Simulation summary

| Formula | Symmetry | experiment | Theory | Atomic volume [Å3/atom] |
|---|---|---|---|---|
| L12 TiPd3 | Pm-3m | volume 13.94 Å³/atom (diffraction) | HSE06 | 14.7 |
| SrZnAg | P-6m2 | - | PET-OMat-S (machine-learned potential) | 26.6 |
| AgTeF6 | Fm-3m | - | r2SCAN | 19.9 |
| Sn2PbC | I-42d | - | PBEsol | 24.6 |